| Formula | Space group | Case | measured | Functional | Remark | Result |
|---|---|---|---|---|---|---|
| Co2Si | P63/mmc, no. 194 | - | Co2Si (Pnma): formation enthalpy = -0.4049 eV/atom (298 K) | r2SCAN | - | ΔEf -0.23 eV atom⁻¹ |
| C4H12Br4FeP | F-43m | +2% biaxial strain in the (001) plane, other dimensions held | - | LDA | - | calculated VBM–CBM gap 0.98 eV |
| TaWFe2Co8 | P-4m2, no. 115 | - | - | r2SCAN | - | magnetic moment per atom 1.41 μB per atom |
| Zr3AlN | Cmcm, no. 63 | +2% uniaxial strain along [010] | - | PET-OMAD-S (machine-learned potential) | - | V/N 17.2 Å3/atom |
| In2ZrCl6 | P-31m, no. 162 | - | - | TASK | - | hole effective mass (harmonic mean over directions) 0.700 mₑ |
| CrFe5Tl2 | I4/mmm, no. 139 | - | - | PBEsol | without LO-TO splitting | highest-frequency Γ mode without LO–TO splitting 270 cm⁻¹ |
| CH4N2Se | P21212, no. 18 | - | - | HSE06+D3 | - | lattice constant b 7.871 Å; length of lattice vector c 5.707 Å; volumetric mass density 2.132 g cm⁻³; average distance from each atom to its closest neighbor 1.158 Å; shortest H–neighbor distance in the first coordination shell 1.014 Å; maximum first-shell bond length around hydrogen 1.016 Å |
| Sc2AuIn | P4/mmm, no. 123 | - | - | HSE06 | - | calculated VBM–CBM gap 0.00 eV |
| MgNb5O12 | C2 | - | - | SOGGA | doubtful: it includes the strain energy of another functional's geometry | ΔEf -2.53 eV atom⁻¹ |
| YZnPTe | R-3m, no. 166 | - | - | SCAN+rVV10 | doubtful: it includes the strain energy of another functional's geometry | ΔEf -0.97 eV atom⁻¹ |
| PF3 | P63, no. 173 | at 4 GPa | - | optB88-vdW | - | calculated VBM–CBM gap 5.73 eV |
| LaMnSb2 | P4/nmm, no. 129 | on the lattice of YMnSb2 | - | r2SCAN | - | magnetic moment per atom 0.00 μB per atom |
| Cu2MgCl4 | Ama2, no. 40 | - | - | HSE06 | doubtful: it includes the strain energy of another functional's geometry | energy relative to the I-42m ordering 18.63 meV/atom |
| TaZnGa2 | P4/mmm, no. 123 | on the lattice of TaZnAl2 | - | WC | doubtful | average Fermi velocity 6.107 10⁵ m/s |
| BN | F-43m | - | volume = 5.91 Å³/atom (diffraction) | PBEsol | - | V/N 5.9 Å3/atom |
| MnPt2Al | Cmmm, no. 65 | +2% biaxial strain in the (010) plane | - | PBEsol+DMFT | not the ground state | calculated VBM–CBM gap 0.00 eV |